Simulation summary

[r2SCAN+rVV10 shifted to the HSE06 gap] BiAu2Rb4Sb (space group Amm2): refractive index at long wavelengths = 2.75, electronic permittivity = 7.54, refractive index at 589 nm = 3.76, birefringence at long wavelengths = 0.594, birefringence at 589 nm = 1.178, onset of direct absorption at 1 per μm = 2.00 eV
[r2SCAN+rVV10 shifted to the HSE06 gap] Bi2Te3 (space group C2/m): refractive index at long wavelengths = 4.59, electronic permittivity = 21.1, refractive index at 589 nm = 5.99, birefringence at long wavelengths = 0.243, birefringence at 589 nm = 2.651, onset of direct absorption at 1 per μm = 1.21 eV [experiment: Bi2Te3 (R-3m): electronic permittivity = 50 (single crystal, along c, infrared optics); Bi2Te3 (phase not stated): refractive index = 9.2 (mean over infrared transmission region)]
[r2SCAN shifted to the HSE06 gap] Be2SrSi2O7 (space group Pmn21): refractive index at long wavelengths = 1.65, electronic permittivity = 2.72, refractive index at 589 nm = 1.66, birefringence at long wavelengths = 0.011, birefringence at 589 nm = 0.011, Abbe number = 80
[r2SCAN shifted to the HSE06 gap] ZnCaSrN2 (space group I4mm): refractive index at long wavelengths = 2.37, electronic permittivity = 5.63, refractive index at 589 nm = 2.65, birefringence at long wavelengths = 0.519, birefringence at 589 nm = 0.829, onset of direct absorption at 1 per μm = 2.40 eV